DFT results

1. calcium iridate (Pbam, No. 55): r²SCAN (remark: the magnetic order is undecided) net moment 0.01 μB/atom; vs lab value: CaIrO3 (Cmcm): saturation moment per atom = 0.008 μB (polycrystal, 5 K, SQUID magnetometry)
2. ordered Cd₀.₅Zn₀.₅Se (P4̄m2, No. 115): HSE06+D3 net moment 0.00 μB/atom
3. TlAg₈Cu₈Al₁₅S₃₂ (P4̄, No. 81): r2SCANh net moment 0.00 μB/atom
4. ThMg₃₅B₇₂ (Amm2, No. 38): r²SCAN net moment 0.00 μB/atom
5. Pb4HfTi3O12 (R3m): HSE net moment 0.00 μB/atom
6. La₄CuGaP₂F₂ (P6₃/mmc, No. 194): r²SCAN net moment 0.00 μB/atom
7. iron sesquioxide (Ia3̄, No. 206): HSE net moment 0.00 μB/atom; vs lab value: Fe2O3 (γ): saturation moment per atom = 0.48 μB (0 K)
8. BaCa₂(AsO₄)₂ (R3̄, No. 148): HSE net moment 0.00 μB/atom
9. YHf₂N₃ (P3̄m1, No. 164): GGA-PBEsol net moment 0.00 μB/atom
10. NiRhAs (P4/nmm, No. 129): rev-vdW-DF2 net moment 0.00 μB/atom
11. TiNiH₃ (Cmcm, No. 63): r²SCAN net moment 0.00 μB/atom
12. Pt₂Ga₃Ge (Pn3̄m, No. 224): r²SCAN net moment 0.00 μB/atom